Computed values

Compound & Space group & Case & Theory & Remark & Result & expt. \\
\hline
RhBi2 & P21/c & -3% biaxial strain in the (001) plane & r²SCAN & - & mean atomic volume 24 Å3/atom & unstrained RhBi2 (P21/c): volume 24.14 Å³/atom (diffraction) \\
GeC & - & free-standing 2D crystal, uniaxial ε = -0.8% along the shortest lattice translation & PBE+D3 & - & lowest ω$_{opt}$(Γ) (< 0 if imaginary) 296.6 1/cm & - \\
NbRe3S6Se2 & P3m1 & - & r²SCAN+D3(BJ)-ATM & doubtful & largest on-site spin moment 0.626 μ_B & - \\
CdFe2O4 & I41/amd & - & r²SCAN & - & hole effective mass (harmonic mean over directions) 1.300 m₀; largest on-site spin moment 4.080 μ_B & - \\
Y$_3$Ni$_3$Ga$_8$ & Cm & - & GGA-PBE & - & mean atomic volume 18 Å3/atom & - \\
SrCaPd$_4$As$_4$ & C2/m & fixed SrCaNi$_4$As$_4$ cell & GGA-PBE & - & density of electronic states g(E) within roughly 0.2 eV on either side of the Fermi level 0.364 states/eV per atom & - \\
ordered W$_{0.5}$Mo$_{0.5}$Te$_2$ & Pm & - & rVV10 & - & density of electronic states g(E) within roughly 0.4 eV on either side of the Fermi level 0.329 states/eV per atom & - \\
InPNi$_2$O$_6$ & R3 & - & GGA-PBEsol & - & calculated smallest direct gap 1.016 eV & - \\
GeSSe & P3m1 & - & PBE+D3(BJ) & - & arithmetic mean of the Voigt and Reuss shear moduli 22.30 GPa; Hill-averaged Young's modulus 56.37 GPa; elastic stiffness constant C$_{11}$ 128.2 GPa; elastic stiffness constant C$_{12}$ 42.61 GPa; elastic stiffness constant C$_{13}$ 17.91 GPa; elastic stiffness constant C$_{33}$ 32.81 GPa & - \\
Al$_2$InGaO$_6$ & R3 & under an applied pressure of 2 GPa & LAK & - & electron band mass 0.32 m₀ & - \\
MgZnO2 & Cm & +1% biaxial strain in the (010) plane & GGA-PBEsol & - & longest O–neighbour distance in the first coordination sphere 1.998 Å; perpendicular strain ε$_⊥$ along the (010) normal -1.028 % & - \\
Ba$_3$Cd$_2$Sb$_4$ & C2/m & - & PET-OMat-S (machine-learned potential) & - & mean atomic volume 36 Å3/atom & volume 34.31 Å³/atom (120 K, diffraction) \\